{"compound": "LiC2S2", "space_group": "C2/m, No. 12", "method": "BLYP+D3", "lowest zone-center optical phonon frequency (negative if imaginary) [cm⁻¹]": 62.43}
{"compound": "bismuth selenoiodide (BiSeI)", "space_group": "P2_1/m, No. 11", "measured": "BiSeI (Pnma): density 7.16 g/cm³ (298 K, X-ray)", "method": "HSE06+D3", "mass density [g/cm^3]": 6.256, "average nearest-neighbor distance ⟨dNN⟩ [angstrom]": 2.930, "a-axis length [angstrom]": 6.923, "unit-cell parameter b [angstrom]": 4.229, "c [angstrom]": 7.530, "β (conventional cell) [deg]": 92.73}
{"compound": "IrRuMoO6", "space_group": "P-3m1, No. 164", "system": "pressure: 2 GPa", "method": "r2SCAN meta-GGA", "volumetric strain [%]": -0.649}
{"compound": "C4H4N8", "space_group": "P2_1/c, No. 14", "method": "DD-RSH-CAM", "calculated bandgap energy [eV]": 5.18}
{"compound": "TiHf3P4", "space_group": "P-3m1, No. 164", "method": "TM", "density of states within about 0.4 eV of the Fermi energy [states/eV per atom]": 0.312}
{"compound": "Sr6N2BiSb", "space_group": "Fm-3m", "method": "GGA-PBEsol", "remark": "doubtful: the gap is so narrow that the bands may be inverted", "CBM effective mass [m₀]": 0.15}
{"compound": "In3NiAg12", "space_group": "P4/mmm, No. 123", "method": "r2SCAN meta-GGA", "density of states within about 0.4 eV of the Fermi energy [states/eV per atom]": 0.343}
{"compound": "selenium dioxide (SeO2)", "space_group": "Pmc2_1, No. 26", "system": "pressure: 1 GPa", "measured": "SeO2 (P42/mbc) at ambient pressure: volume 14.58 Å³/atom (139 K, diffraction)", "method": "HSE06+D3", "volume [Å³ per atom]": 14.2}
{"compound": "ZrPo", "space_group": "P6_3/mmc, No. 194", "system": "uniaxial strain ε = +1.5% along [1-100]", "method": "GGA-PBEsol", "remark": "without LO-TO splitting", "highest phonon wavenumber at q = 0 (without LO–TO splitting) [cm⁻¹]": 175}
{"compound": "TiRb2BrCl5", "space_group": "I4mm, No. 107", "system": "uniaxial strain ε = +2.25% along [110]", "method": "DD-r2SCANH", "calculated bandgap energy [eV]": 4.58}
{"compound": "MnCdSSe", "space_group": "Pmm2, No. 25", "system": "antiferromagnetic order between adjacent (110) planes", "method": "HSE06 hybrid DFT", "total magnetic moment per atom [μB/atom]": 0.00}
{"compound": "HgNi7", "space_group": "Fm-3m, No. 225", "method": "MACE-MPA-0 (machine-learned potential)", "polycrystalline P-wave velocity [km/s]": 5.199, "polycrystalline shear wave velocity [km/s]": 2.756, "Debye characteristic temperature from elastic data [K]": 399.4}
{"compound": "B2PAs", "space_group": "R3m, No. 160", "system": "+2.4% biaxial (10-10) strain at constant perpendicular cell length", "method": "MACE-MPA-0 (machine-learned potential)", "strain energy [meV/atom]": 17.76, "average in-plane stress (tensile positive) [GPa]": 8.604}
{"compound": "Al8Cu3NiRu4", "space_group": "Amm2, No. 38", "system": "(010) in-plane biaxial strain of +1%", "method": "PET-OMat-S (machine-learned potential)", "strain energy [meV/atom]": 1.945, "average in-plane stress (tensile positive) [GPa]": 2.325}
{"compound": "Hf2LiN3", "space_group": "P-3m1, No. 164", "method": "HSE06 hybrid DFT", "calculated bandgap energy [eV]": 2.94}
{"compound": "AuPdSrAsSb", "space_group": "P4/nmm, No. 129", "method": "optB88-vdW", "density of states within about 0.2 eV of the Fermi energy [states/eV per atom]": 0.361}
{"compound": "MoV2O8", "space_group": "Cmm2, No. 35", "system": "+2% biaxial (010) strain at constant perpendicular cell length", "method": "GW (G0W0@r2SCAN)", "calculated bandgap energy [eV]": 2.09}
{"compound": "RuCoAg2Al6", "space_group": "P3m1", "system": "-2.4% biaxial strain in the (10-10) plane", "method": "HSEsol+SOC", "density of states within about 0.2 eV of the Fermi energy [states/eV per atom]": 0.271, "strain energy [meV/atom]": 14.99, "average in-plane stress (tensile positive) [GPa]": -6.538}
{"compound": "Al2InMn", "space_group": "I4/mmm, No. 139", "method": "MACE-MPA-0 (machine-learned potential)", "ΔEf [eV/atom]": 0.07}
{"compound": "Ga5PAs4", "space_group": "R-3m, No. 166", "method": "PET-OMAD-S (machine-learned potential)", "ΔEf [eV/atom]": -0.05}
{"compound": "fcc copper", "measured": "band gap 0 eV (a metal, no gap)", "method": "HSE03", "calculated bandgap energy [eV]": 0.00}
{"compound": "RhFeTiGe", "space_group": "F-43m, No. 216", "system": "cell parameters taken from MnFeRhGe", "method": "r2SCAN meta-GGA", "calculated bandgap energy [eV]": 0.00}
{"compound": "Pt4FeMn3", "space_group": "P4/mmm, No. 123", "method": "GGA-PBEsol", "remark": "not the ground state", "K0 [GPa]": 178}
{"compound": "Pt2Mg", "space_group": "Fd-3m, No. 227", "method": "r2SCAN meta-GGA", "mass density [g/cm^3]": 13.33, "average nearest-neighbor distance ⟨dNN⟩ [angstrom]": 2.785, "a-axis length [angstrom]": 7.448, "mean distance between the platinum site and the 6 closest atoms [angstrom]": 2.633}